First-principles data

r2SCAN predicts that WAs2 (C2/m, monoclinic) has a lattice constant a of 9.075 Å, a lattice constant b of 3.347 Å and a lattice constant c of 7.713 Å. In the lab, it shows a = 9.079, b = 3.318, c = 7.692 Å (on the paper's own axes).
r2SCAN gives a substitutional Ru impurity at the In site in chalcopyrite CuInSe2 (1 in 8) a lattice constant a of 5.788 Å, a lattice constant c of 11.50 Å, a mean distance from the doped site to its 4 nearest neighbours of 2.425 Å and a change in volume per atom of -2.031 %.
r2SCAN gives Zn substituting for B in LiBC (P63/mmc) (1 in 18) a lattice constant a of 2.775 Å, a lattice constant c of 7.034 Å, a mean distance from the doped site to its 3 nearest neighbours of 1.844 Å and a change in volume per atom of 3.191 %.
r2SCAN predicts that Sc substituting for Ta in TaVMo6 (P4/mmm) (1 in 4) has a lattice constant a of 4.451 Å, a lattice constant c of 6.304 Å, a mean distance from the doped site to its 8 nearest neighbours of 2.772 Å and a change in volume per atom of 0.275 %.
r2SCAN gives AgCuAl (P2_1/m, monoclinic) a lattice constant a of 4.689 Å, a lattice constant b of 4.401 Å, a lattice constant c of 4.812 Å, a density of 7.588 g/cm³, a mean distance to the nearest neighbour of 2.633 Å and a β of the conventional cell of 119.0 °.
r2SCAN predicts that Ba4SrO5 (I4/m, tetragonal) has a lattice constant a of 8.649 Å and a lattice constant c of 5.471 Å.
r2SCAN predicts that Ga4AlAs2Sb3 (Cm) has a lattice constant a of 13.94 Å, a lattice constant b of 4.210 Å and a lattice constant c of 10.32 Å.
r2SCAN predicts that Y2Tl2SSe3 (P3m1, trigonal) has a lattice constant a of 4.121 Å and a lattice constant c of 15.44 Å.
PBEsol predicts that a substitutional Cr impurity at the In site in InGaO3 II (1 in 6) has a lattice constant a of 3.299 Å, a lattice constant c of 11.97 Å, a mean distance from the doped site to its 6 nearest neighbours of 2.021 Å and a change in volume per atom of -2.313 %.
r2SCAN predicts that AuAg2In (P-3m1, trigonal) has a lattice constant a of 3.061 Å and a lattice constant c of 9.319 Å.
r2SCAN gives a substitutional Zn impurity at the Au site (11-fold site) in Au2CuSn (R3m, rhombohedral) (3.85% Zn) a lattice constant a of 4.322 Å, a lattice constant c of 13.99 Å, a mean distance from the doped site to its 11 nearest neighbours of 2.880 Å and a change in volume per atom of -0.303 %.
r2SCAN predicts that a substitutional Cr impurity in bcc Nb (1 in 32) has a lattice constant a of 3.292 Å, a mean distance from the doped site to its 8 nearest neighbours of 2.762 Å and a change in volume per atom of -1.204 %.
r²SCAN+rVV10 predicts that a substitutional Fe impurity at the Ti site in ZrTiSeTe3 (Pm, monoclinic) (12.5% Fe) has a lattice constant a of 6.583 Å, a lattice constant b of 3.828 Å, a lattice constant c of 6.648 Å, a mean distance from the doped site to its 6 nearest neighbours of 2.732 Å and a change in volume per atom of -0.120 %.
PBEsol gives Hf2CoAl8 (P4/mmm, tetragonal) a lattice constant a of 4.068 Å and a lattice constant c of 10.65 Å.
PBEsol predicts that USbS (P4/nmm, tetragonal) has a lattice constant a of 3.998 Å and a lattice constant c of 8.213 Å. Measurements on it find a = 3.937, c = 8.53 Å (ZrSiS type).
r2SCAN gives InGaSn2 (P4/mmm, tetragonal) (remark: doubtful: the k-mesh, or the interpolation on it, may be too coarse) a lattice constant a of 3.590 Å and a lattice constant c of 7.751 Å.